- Ti4SiC3 (P6_3/mmc, #194), (10-10) face: r2SCAN specific surface energy 2.10 J/m^2
- BaCeO3 (Pnma), (010) surface: r2SCAN specific surface energy 0.83 J/m^2
- Ba2PbBiO6 (R-3, #148): r2SCAN+rVV10, from the optical spectrum Drude plasma energy ħω_p 3.45 eV
- Sr(NH3)2Te (C2/c): r2SCAN+rVV10 shear modulus G 9 GPa, E 23 GPa
- KN3H (P1, #1): HSE06 calculated smallest direct gap 3.63 eV, crystallographic density Dx 1.55 g/cm3
- LaGdCuTiO6 (Pc, #7): r2SCAN+U lowest optical phonon frequency ω_opt(Γ) 75 cm^-1
- InWO4 (C2/m, #12): an independent-particle absorption spectrum (r2SCAN, shifted to G0W0's gap) calculated absorption onset relative to the band gap 0.36 eV, double refraction for 589 nm light 0.625, refractive index at a wavelength of 589 nm 2.48
- Sb2As (P-3m1, #164): r2SCAN+rVV10 magnetization M 0.00 Bohr magnetons per atom
- NbSi2P4 (R3m, #160), spin-orbit: if heavy: r2SCAN with the coupling to phonons γ (r2SCAN, with SOC correction if any) 13.18 mJ/(mol K²)
- GeTeO5 (P-1, #2): r2SCAN shear modulus G 47 GPa, E 114 GPa
- KNaAl2Sb8 (P2_1/m, #11): HSE06 calculated Eg 0.69 eV
- Gd3LuGe4O14 (R-3m, #166), (20-25) face: r2SCAN (remark: may be polar) specific surface energy 1.49 J/m^2
- Mn3Al2Si4 (I4/mmm, #139): r2SCAN+rVV10, with independent particles imaginary refractive index k of the film at 365 nm 2.08, film refractive index at 365 nm 4.45
- Cu2AgSnP7 (P21/m): HSE06 cell volume per atom 18.6 Å^3/atom
- YTc3Si2 (Cmcm, #63): r2SCAN+rVV10 formation energy -0.62 eV atom⁻¹
- GeF2 (germanium(II) fluoride) (P2_12_12_1, #19): r2SCAN+D4 cell volume per atom 15.6 Å^3/atom [experiment: volume 16.73 Å³/atom (diffraction)]
- ScH3 (scandium(III) hydride) (R-3c, #167): HSE06 calculated Eg 2.01 eV
- FeTe (ferrous telluride) (I-4m2, #119): r2SCAN+rVV10 formation energy 0.09 eV atom⁻¹
- TlCuHfSe3 (Cmcm, #63), temperature: 300: r2SCAN+rVV10 c-axis phonon thermal conductivity κph at T = 300 K (Boltzmann transport equation, r²SCAN meta-GGA) 1.24 W m-1 K-1
- GaAl3N4 (P-43m), temperature: 300: r2SCAN c-axis phonon thermal conductivity κph at T = 300 K (Boltzmann transport equation, r²SCAN meta-GGA) 123.26 W m-1 K-1
- LaSiP2F (Pca2_1, #29), (100) face: r2SCAN specific surface energy 0.73 J/m^2
- Be2Ga4Sn2SiO14 (P2_1, #4): HSE06 magnetization M 0.00 Bohr magnetons per atom
- MgNi2Sb (Fm-3m, #225): a learned potential, quasi-harmonic to first order, on a structure that the potential relaxed and DFT didn't average linear thermal expansion coefficient at 300 K (machine-learning potential) 21.1 10⁻⁶/K, MLIP-predicted mode-averaged Gruneisen parameter at T = 300 K 2.84, (∂P/∂T)_V at 300 K from a machine-learned interatomic potential 7.76 MPa/K, axial thermal expansivity along a at T = 300 K using a machine-learned force field 21.1 10⁻⁶/K, coefficient of thermal expansion in the b direction at 300 K calculated with a machine learning interatomic potential 21.1 10⁻⁶/K, axial thermal expansivity (1/c)(dc/dT) at 300 K from an ML potential 21.1 10⁻⁶/K
- TiRuZnSi (F-43m, #216): r2SCAN magnetization M 0.00 Bohr magnetons per atom
- PbPtSe3 (R-3, #148): r2SCAN+rVV10 formation energy -0.36 eV atom⁻¹
- GeSbPSe (R3m, #160), (0001) face: r2SCAN+rVV10 specific surface energy 0.20 J/m^2
- Ti4C2N (Cmmm): r2SCAN cell volume per atom 11.2 Å^3/atom
- Cs2NaLiHfO4 (P-1, #2): HSE06 calculated smallest direct gap 4.58 eV, bandgap calculated with spin–orbit coupling (SOC) 4.52 eV, crystallographic density Dx 4.89 g/cm3, formation energy with respect to competing phases 37 meV per atom
- Cd2Sn2As3P (C2): Boltzmann equation in r2SCAN+rVV10 ratio of coherence conductivity κc to total lattice thermal conductivity κL at 300 K (BTE with the r2SCAN functional) 0.79 %, r2SCAN+rVV10 anisotropy ratio (max/min) of the lattice thermal conductivity at 300 K 1.1, minimum over directions of the lattice thermal conductivity (LTC) at 300 K using r²SCAN with a dispersion correction 7.91 W m-1 K-1, mean relative phonon linewidth at 300 K (dispersion-corrected r2SCAN) 1.3 %, mean κ_lat at T = 300 K obtained by solving the phonon Boltzmann equation with r2SCAN force constants 8.31 W m-1 K-1
- Co2Pt3 (I4/mmm, #139), (105) face: r2SCAN E_vac − EF 5.15 eV
- HgCd2Te3 (Cmc2_1, #36), temperature: 600, bands: hse06, carriers: holes, doping: 19: AMSET without the carriers' screening of phonons (r2SCAN's bands fitted to HSE06's, with spin-orbit coupling) Seebeck coefficient calculated with AMSET at 600 K and a hole concentration of 10¹⁹ cm⁻³ 368 μV/K, AMSET power factor S²σ at optimal hole doping at 600 K 11.1 μW/(cm K²), maximum p-type power factor along the best axis at 600 K from AMSET 11.4 μW/(cm K²), AMSET peak σS² along the most favorable axis divided by σS² along the least favorable axis at equal p-type doping and 600 K 1.1, ZT_max (p-type, T = 600 K, κph assumed) 0.43
- Ni3SiO6 (R3): r2SCAN+U bulk modulus B 227 GPa